DFT results

We ran PET-MAD-S 1.6 (machine-learned potential) on AlGa$_{2}$B$_{2}$P$_{5}$ (R3m, #160) and found that its volume is 17 Å³ per atom. When V2AgO6 (P-1) is calculated with r²SCAN, the onset energy of strong light absorption (abs. coeff. 10/μm) is 1.957 eV, the reflectance at 589 nm is 25.79 %, the real part of the complex refractive index at 589 nm is 2.897, the Im(ñ) at 589 nm is 0.653, the real part of the complex refractive index at 193 nm is 1.537 and the Im(ñ) at 193 nm is 1.483. When Cd$_{3}$BeSeTe$_{3}$ (Amm2, #38) is calculated with MACE-MPA-0+D3(BJ) (machine-learned potential) (remark: without LO-TO splitting), the top zone-centre optical mode is 460 1/cm. When VN (Fm-3m) at ambient pressure is measured, the volume is 8.77 Å³/atom (diffraction). When rock-salt VN (Fm$\bar{3}$m, #225) (at 4 GPa) is calculated with GFN1-xTB (tight binding), the volume is 8 Å³ per atom. When In$_{3}$B$_{3}$N$_{4}$P$_{2}$ (Amm2, #38) is calculated with r²SCAN+D3(BJ), the volume is 15 Å³ per atom. When Pd$_{4}$CoFe$_{5}$ (Cmmm, #65) is calculated with MACE-MPA-0 (machine-learned potential), the volume is 14 Å³ per atom. We ran LDA on GaAl$_{2}$N$_{2}$As (I4mm, #107) and found that its computed band gap is 0.0 eV. We ran r²SCAN on Rh$_{3}$IrCaSr (R3m, #160) (+3% biaxial strain in the (11-20) plane, other dimensions held) and found that its computed band gap is 0.0 eV.